Computed values

## orthorhombic In₃PSb₂ in #44
MS2 results
remark: doubtful: the gap is so narrow that the bands may be crossed or inverted
theoretical direct gap E_g,dir: 0.032 eV

## hexagonal boron nitride, ε_[1-100] = -0.8%, uniaxial
GW (G₀W₀@PBE) results
theoretical direct gap E_g,dir: 5.143 eV
experiment: BN (hexagonal layered, P63/mmc): smallest direct gap 6.36 eV (film, 300 K, photocurrent excitation spectroscopy)

## tetragonal SiO₂ (silicon dioxide) in #92, at a pressure of 6 GPa
HSE06@PBE results
theoretical direct gap E_g,dir: 7.838 eV
experiment: SiO2 (P42/mnm) at ambient pressure: optical gap 8.75 eV (single crystal, 290 K, optical absorption threshold)

## monoclinic Sn₄S₂SeTe in #6, (100) biaxial strain, ε = -1%
rev-vdW-DF2 results
theoretical direct gap E_g,dir: 0.829 eV

## trigonal ordered WS₁.₅Se₀.₅ in #156
optB86b-vdW results
theoretical direct gap E_g,dir: 1.452 eV

## rhombohedral GeS (germanium monosulfide) in #160, +1.5% equibiaxial strain in (0001), other strain components zero
GW (G₀W₀@PBE) results
remark: doubtful: the step to a band edge, which was taken from another method's bands, may not hold here
theoretical direct gap E_g,dir: 0.260 eV
experiment: unstrained GeS (Pnma): smallest direct gap 1.6 eV (single crystal, room-temperature absorption)

## CdBi₂Se₄ (cadmium bismuth selenide), 2D form
HSE06+D3(BJ) results
theoretical direct gap E_g,dir: 1.817 eV

## tetragonal CsAgO (cesium silver oxide) in #139, initial space group I4/mmm
HSE06@PBE results
theoretical direct gap E_g,dir: 2.904 eV